Calculated properties

NbW4C5 (Amm2) by r2SCAN+SOC → mean density of states in a window of roughly ±0.2 eV centred on EF 0.320 states/eV per atom
3R-MoSe2 (R3m), -0.8% uniaxial strain along [0001] by rev-vdW-DF2 → strain-induced change in total energy 0.261 meV/atom, σ (uniaxial, tension positive) -0.368 GPa
Al3Co4Si (P4/mmm) by PET-OMat-S (machine-learned potential) → GH 84.66 GPa, Young's modulus (Voigt–Reuss–Hill average) 220.0 GPa, elastic constant C11 256.4 GPa, elastic constant C12 147.5 GPa, elastic constant C13 154.0 GPa, elastic constant C33 223.2 GPa
Cd4SSeTe2 (R3m) by r²SCAN → effective mass of electrons 0.10 m₀
RuFe2YLa2Si6 (C2/m) by PET-OMat-S (machine-learned potential) → formation enthalpy -0.66 eV atom⁻¹
GaTi2B3 (Imm2) by MS0 (remark: doubtful: it includes the strain energy of another functional's geometry) → ΔH_mix relative to TiB2 (P6/mmm) and TiGa2 (P6/mmm) 331.3 meV/atom
B2 NiAl (Pm-3m) by mBEEF → average volume per atom 11.6 Å³/atom [measured: volume = 11.96 Å³/atom (diffraction)]
Y8Si5C (I-4), biaxially strained by +2.4% in the (001) plane by HSEsol → computed bandgap 0.00 eV
ZnPdLaCa (F-43m) by HSE06 (remark: without LO-TO splitting) → top zone-centre optical mode 176 cm^-1
TiYO (P4/nmm) by HSE06 → mean density of states in a window of roughly ±0.2 eV centred on EF 0.681 states/eV per atom, elastic constant C11 140.3 GPa, elastic constant C12 195.0 GPa, elastic constant C13 78.80 GPa, elastic constant C33 253.5 GPa, elastic constant C44 93.98 GPa
CuGdOSe (P4/nmm), +0.75% [100] uniaxial strain by MACE-MPA-0 (machine-learned potential) → lowest optical phonon frequency at Γ (imaginary shown as negative) 41.04 cm^-1
Ga2GeTe4 (C2/m) by HSE06 (remark: doubtful: this method may have relaxed the cell to another structure than the given one) → average volume per atom 31.5 Å³/atom
BaCu2HfS4 (I222), -2.4% uniaxial strain along [100] by evGW0@r2SCAN → computed bandgap 2.25 eV
GaRu2Y2 (Immm) by GGA-PBEsol → formation enthalpy -0.45 eV atom⁻¹
TaWNb2C4 (Cm) by r2SCAN+SOC → formation enthalpy -0.25 eV atom⁻¹
AgBSe2 (C2/m) by r²SCAN → average volume per atom 20.4 Å³/atom
SrGa2O4 (Pnma) by r²SCAN → effective mass of electrons 0.30 m₀
ordered Mg0.5Zn0.5Se (P-4m2) by SCAN+rVV10 → computed bandgap 2.39 eV
Bi2KCsO4 (C2) by SevenNet-0 (machine-learned potential) → average volume per atom 23.9 Å³/atom
SrNiSn3 (I4mm) by GGA-PBEsol → computed bandgap 0.00 eV [measured: band gap = 0 eV (a metal, no gap)]
AuCuY2 (Fm-3m) by WC → computed bandgap 0.00 eV
SnTi2 (P6_3/mmc), biaxially strained by -3% in the (0001) plane by r2SCAN-L → average volume per atom 17.3 Å³/atom [measured: unstrained SnTi2 (P63/mmc): volume = 17.81 Å³/atom (diffraction)]
SnAu5 (R32), pressurized to 20 GPa by r²SCAN → average volume per atom 16.5 Å³/atom [measured: SnAu5 (R32) at ambient pressure: volume = 17.88 Å³/atom (diffraction)]
Al2GaLuSe6 (R3m) by LDA → formation enthalpy -0.98 eV atom⁻¹